Calculated properties

DFT-r2SCAN run on LaLi5F8 (I-4m2) finished: volume = 11.0 Å³ per atom
r2SCAN+SOC run on tetragonal MgCdGe2P4 (I-4) finished: hole mass (harmonic mean over directions) = 0.282 m_e
DFT-PBEsol run on tetragonal Pd4GeSi (P4/mmm) finished: shear modulus (Hill average) = 54.76 GPa, Young's modulus (Hill average) = 148.3 GPa, elastic constant C11 = 228.1 GPa, elastic constant C12 = 166.8 GPa, elastic constant C13 = 131.2 GPa, elastic constant C33 = 219.6 GPa
r2SCAN+rVV10 run on rhombohedral Sn3TeSe5 (R3) (remark: doubtful: it relaxed to a cell whose proportions differ from the given one's by over 8%) finished: volume = 27.5 Å³ per atom
MACE-MPA-0 (machine-learned potential) run on In3BP4 (P-4m2) (remark: without LO-TO splitting) finished: top optical phonon = 437 cm⁻¹
DFT-HSE06 run on SrAl2Te4 (I422) finished: computed band gap = 2.21 eV
optB88-vdW run on rhombohedral Y2LuAlS6 (R3) finished: energy of formation = -2.06 eV per atom
DFT-PBEsol run on monoclinic Sr6Te2S3Se (C2) finished: bulk modulus = 44 GPa
LDA (VWN) run on hexagonal Mn3Ge, uniaxial strain ∥ [0001]: -2.25% finished: net moment = 1.54 μB per atom [expt.: unstrained Mn3Ge (D0_22, I4/mmm): saturation moment per atom 0.23 μB (298 K, composition Mn3.4Ge)]
DD-r2SCANH run on rhombohedral ZrSHCl (R3m), uniaxial strain ∥ [1-100]: -1.2% finished: computed band gap = 3.30 eV
HISS run on triclinic CrGeF6 (P-1), constrained to the CuGeF6 lattice finished: computed band gap = 4.94 eV
SCAN run on trigonal B3N2Sb (P3m1) finished: density of states within about 0.2 eV of the Fermi level = 0.146 states/eV per atom
DFT-PBEsol run on tetragonal ScRhCu2 (P4/mmm) (remark: doubtful) finished: mean Fermi velocity = 4.714 10⁵ m/s
DFT-r2SCAN run on rhombohedral NiSnO3 (R-3) finished: energy of formation = -1.53 eV per atom
DFT-PBEsol run on PbGe3Se2Te2 (Cm) (remark: doubtful) finished: lattice constant a = 13.98 Å
PET-MAD-S 1.6+D3(BJ) (machine-learned potential) run on In4Se5S (Cm) finished: volume = 25.2 Å³ per atom
AM05 run on WC-type NbN, under +4.5% shear between [11-20] and [1-100] (remark: doubtful) finished: Drude plasma energy (mean over directions) = 2.026 eV [expt.: NbN (Fm-3m): plasma energy 7.17 eV (film, 295 K, Drude-Lorentz fit to published optical spectra)]
DFT (LDA) run on CdMg3Se2STe (Cm) finished: mean electron mass = 0.17 electron masses
DFT (LDA) run on tetragonal W5Nb3 (P-4m2) finished: computed band gap = 0.00 eV
DFT-PBEsol run on cubic PtN2 (Pa-3), uniaxial strain ∥ [001]: +1.5% finished: volume = 9.3 Å³ per atom
SevenNet-0 (machine-learned potential) run on orthorhombic InGa3NAs3 (Amm2) finished: volume = 22.7 Å³ per atom
DFT-r2SCAN run on full-Heusler MnCo2Sn, uniaxial strain ∥ [110]: +1.5% finished: computed band gap = 0.00 eV
DFT-HSE06 run on FrBa2F5 (I4/mmm), on the lattice of FrPb2F5 finished: computed band gap = 7.60 eV
DFT-r2SCAN run on tetragonal CuScCl4 (I-4) finished: static permittivity = 5.1